DFT results

We ran Tersoff (force field) on SiO2 (space group P6322) (-1.2% biaxial strain in the (0001) plane) and found that its volume is 16 Å³ per atom. As measured, unstrained SiO2 (P3121) has a volume of 12.58 Å³/atom (diffraction). When B11 TiCu (uniaxial strain ∥ [110]: -0.75%) is calculated with r²SCAN, the volume is 14 Å³ per atom. When unstrained TiCu (P4/nmm) is measured, the volume is 14.22 Å³/atom (diffraction). When Ag₂CuBi (space group Fm3̄m) (under 8 GPa) is calculated with PBEsol, the volume is 17 Å³ per atom. We ran GFN1-xTB (tight binding) on zincblende SnGe (under 3 GPa) and found that its volume is 27 Å³ per atom. We ran PBE on lutetium niobate (space group P4̄m2) and found that its volume is 12 Å³ per atom. When hexagonal gallium nitride ((0001)-plane biaxial strain: +2%) is calculated with PBEsol, the volume is 12 Å³ per atom. Experiment gives unstrained GaN (P63mc) a volume of 11.52 Å³/atom (diffraction). When Ta3CP2 (space group Amm2) is calculated with MACE-MPA-0 (machine-learned potential) (remark: doubtful: it relaxed to a cell whose proportions differ from the given one's by over 8%), the volume is 15 Å³ per atom. When TaRu (space group P4/mmm) is calculated with PBEsol, the volume is 15 Å³ per atom. When it is measured, the volume is 15.79 Å³/atom (diffraction). We ran r²SCAN on Zr₃Ni₃Sb₄ (space group I4̄3d) (under 2.5 GPa) and found that its volume is 18 Å³ per atom. Experimentally, Zr3Ni3Sb4 (I-43d) at ambient pressure has a volume of 18.60 Å³/atom (295 K, diffraction). We ran PET-OMAD-S (machine-learned potential) on Nb₃AsP₂ (space group C2) ((001)-plane biaxial strain: -1.6%) and found that its volume is 16 Å³ per atom. We ran PBE on TiZr₂Zn (space group R3̄m) and found that its volume is 19 Å³ per atom. We ran PET-OMat-S (machine-learned potential) on TiPtSiGe (space group Pmn2₁) (uniaxial strain ∥ [100]: +1%) and found that its volume is 16 Å³ per atom. When tr6-calcium disilicide is calculated with r²SCAN, the volume is 22 Å³ per atom. In experiments on CaSi2 (P-3m1), the volume is 22.25 Å³/atom (diffraction). We ran r²SCAN on antifluorite lithium telluride and found that its volume is 23 Å³ per atom. In the lab, it shows a volume of 22.93 Å³/atom (diffraction). When AgIn₂Sn₂ (space group I4/mmm) (uniaxial strain ∥ [110]: -1%) is calculated with PET-OMAD-S (machine-learned potential), the volume is 24 Å³ per atom. When tetragonal Mo5Si3 (space group I4/mcm) is calculated with PBEsol, the volume is 14 Å³ per atom. Experiment gives Mo5Si3 (I4/mcm) a volume of 14.17 Å³/atom (diffraction). When ZrWMo (space group Imma) ((001)-plane biaxial strain: -0.5%) is calculated with vdW-DF-C09, the volume is 18 Å³ per atom. We ran MACE-MPA-0 (machine-learned potential) on CuPt-ordered InGaAs2 (space group R3m) and found that its volume is 27 Å³ per atom. When LaRu2Ge2 (space group I4/mmm) is calculated with PET-OMAD-S (machine-learned potential), the volume is 18 Å³ per atom. When Mn3Ni3AsP2 (space group P-62m) is calculated with PET-OMat-S (machine-learned potential) (remark: not the ground state), the volume is 12 Å³ per atom. When Al₄PSb₃ (space group Pmm2) is calculated with PBEsol, the volume is 27 Å³ per atom. We ran MACE-MPA-0 (machine-learned potential) on CrVSe₄ (space group Imma) and found that its volume is 21 Å³ per atom. When PtSSe (space group C2/m) ((001)-plane biaxial strain: -0.8%) is calculated with LDA, the volume is 18 Å³ per atom. We ran PBE on InGa2AlS6 (space group R3) and found that its volume is 19 Å³ per atom. When Al₃AsSb₂ (space group Imm2) ((001)-plane biaxial strain: -1%) is calculated with PET-MAD-S 1.6 (machine-learned potential), the volume is 27 Å³ per atom. We ran PBE on MgCdS₂ (space group R3̄m) ((0001)-plane biaxial strain: +0.75%) and found that its volume is 20 Å³ per atom. When Al4PAs2Sb (space group I-42m) is calculated with PBE, the volume is 24 Å³ per atom. We ran PBE on C54 titanium disilicide (space group Fddd) ((010)-plane biaxial strain: +1.5%) and found that its volume is 15 Å³ per atom. As measured, unstrained TiSi2 (Fddd) has a volume of 14.14 Å³/atom (diffraction). When tin(IV) fluoride (space group P2/c) is calculated with PBE+D3(BJ), the volume is 15 Å³ per atom. As measured, SnF4 (I4/mmm) has a volume of 13.01 Å³/atom (diffraction). We ran PBE on lithium bifluoride (space group R3̄m) and found that its volume is 9 Å³ per atom. When MgZn₂O₃ (space group I4̄m2) is calculated with revPBE, the volume is 13 Å³ per atom. When gold (space group C2/m) is calculated with PBE, the volume is 18 Å³ per atom. Experimentally, Au (Fm-3m) has a volume of 16.88 Å³/atom (293 K, diffraction).